First-principles data

PET-MAD-S 1.6 (machine-learned potential) predicts that Ti₄W₃IrSi₈ (Pm, monoclinic) (remark: doubtful: it relaxed to a cell whose proportions differ from the given one's by over 8%) has a VRH shear modulus G of 57.94 GPa, a VRH-averaged elastic modulus E of 156.6 GPa, a ν_VRH of 0.351, a longitudinal wave velocity of the polycrystalline aggregate of 5.464 km/s, a transverse acoustic velocity vT in polycrystalline form of 2.619 km/s and a Debye temperature from elastic constants of 361.6 K. PET-MAD-S 1.6 (machine-learned potential) predicts that Sb (Pm-3m) has a VRH shear modulus G of 25.73 GPa, a VRH-averaged elastic modulus E of 66.38 GPa, a C11 of 127.5 GPa, a C12 of 15.19 GPa, a C44 of 14.33 GPa and a ν_VRH of 0.290. Experimentally, Sb (rhombohedral, R-3m) has a Young's modulus of 78 GPa. Experimentally, Sb (trigonal, R-3m) has a shear modulus of 20 GPa. Experimentally, Sb (α-As type, R-3m) has a Poisson's ratio of 0.25. PET-OMat-S (machine-learned potential) predicts that Fe₄B₃ (C2/c, monoclinic) has a VRH shear modulus G of 141.9 GPa, a VRH-averaged elastic modulus E of 353.8 GPa, a ν_VRH of 0.246, a longitudinal wave velocity of the polycrystalline aggregate of 7.712 km/s, a transverse acoustic velocity vT in polycrystalline form of 4.474 km/s and a Debye temperature from elastic constants of 722.7 K. DFT (PBE) predicts that FeSi-type RuSi (P213) has a VRH shear modulus G of 100.7 GPa, a VRH-averaged elastic modulus E of 259.9 GPa, a C11 of 292.8 GPa, a C12 of 163.3 GPa and a C44 of 135.4 GPa. PET-OMat-S (machine-learned potential) predicts that TiCr₃N₄ (Pm3̄m, cubic) (remark: not the ground state) has a VRH shear modulus G of 117.1 GPa, a VRH-averaged elastic modulus E of 304.3 GPa, a C11 of 515.4 GPa, a C12 of 121.5 GPa, a C44 of 81.52 GPa and a ν_VRH of 0.299. SevenNet-0 (machine-learned potential) predicts that gold (Fm3̄m, cubic) has a VRH shear modulus G of 7.97 GPa, a VRH-averaged elastic modulus E of 23.45 GPa, a ν_VRH of 0.471, a longitudinal wave velocity of the polycrystalline aggregate of 2.840 km/s, a transverse acoustic velocity vT in polycrystalline form of 0.665 km/s and a Debye temperature from elastic constants of 86.06 K. Measurements on Au (Fm-3m) find a shear modulus of 28 GPa (fcc, 293 K), a Young's modulus of 78 GPa (isotropic), a Poisson's ratio of 0.42 (fcc, as drawn), a longitudinal speed of sound of 3240 m/s (293 K, hard drawn), a transverse speed of sound of 1.2 km/s (approximate) and a Debye temperature of 165 K (fcc). PET-OMat-S (machine-learned potential) gives HfTi₂N₃ (C2/m, monoclinic) a VRH shear modulus G of 146.0 GPa, a VRH-averaged elastic modulus E of 367.7 GPa, a ν_VRH of 0.260, a longitudinal wave velocity of the polycrystalline aggregate of 7.306 km/s, a transverse acoustic velocity vT in polycrystalline form of 4.163 km/s and a Debye temperature from elastic constants of 631.3 K. PET-OMat-S (machine-learned potential) gives Mn₃RhN (Pm3̄m, cubic) a VRH shear modulus G of 49.09 GPa, a VRH-averaged elastic modulus E of 132.5 GPa, a C11 of 212.1 GPa, a C12 of 114.0 GPa, a C44 of 49.10 GPa and a ν_VRH of 0.349. MACE-MPA-0 (machine-learned potential) gives FeMnB2 (I-4m2) a VRH shear modulus G of 203.9 GPa, a VRH-averaged elastic modulus E of 481.5 GPa, a C11 of 415.9 GPa, a C12 of 178.3 GPa, a C13 of 140.9 GPa and a C33 of 513.6 GPa. GFN1-xTB (tight binding) predicts that AlGa₂PAs₂ (Imm2, orthorhombic) has a VRH shear modulus G of 32.14 GPa, a VRH-averaged elastic modulus E of 81.64 GPa, a ν_VRH of 0.270, an empirical-model Hv of 4.853 GPa, a longitudinal wave velocity of the polycrystalline aggregate of 4.913 km/s and a transverse acoustic velocity vT in polycrystalline form of 2.757 km/s. MACE-MPA-0 (machine-learned potential) gives Ti3PtSi4 (Pm) a VRH shear modulus G of 45.01 GPa and a VRH-averaged elastic modulus E of 121.2 GPa. PET-OMAD-S (machine-learned potential) gives fcc hafnium a VRH shear modulus G of 29.95 GPa, a VRH-averaged elastic modulus E of 82.36 GPa, a C11 of 124.7 GPa, a C12 of 102.7 GPa and a C44 of 56.91 GPa. Experimentally, Hf (P63/mmc) has a shear modulus of 55.8 GPa (single crystal, Hill average of measured single-crystal constants). Experimentally, Hf (hcp, P63/mmc) has a Young's modulus of 138 GPa (294 K).